PBE gives Ta4MnZn3Al4 in Amm2, No. 38 a net magnetization of 0.2 μB per atom.
LDA predicts that Ag in C2/m (-2.4% biaxial strain in the (001) plane) has a volume per atom of 16 A^3/atom. As measured, unstrained Ag (Fm-3m) has a volume of 16.87 Å³/atom (diffraction).
PBE predicts that anatase (TiO2) (under biaxial strain of -1.6% in the (100) plane) has a directional harmonic mean hole mass ⟨1/m_h*⟩⁻¹ of 1.458 mₑ, an elastic strain energy of 5.703 meV per atom and an average of the two in-plane principal stresses (tension taken as positive) of -4.821 GPa. Experimentally, unstrained TiO2 (anatase, I41/amd) has a hole mass of 0.8 m_e.
GW (G0W0@LDA) predicts that KMgAs in P4/nmm (on the lattice of KMgSb) has a theoretical min. direct gap of 1.129 eV.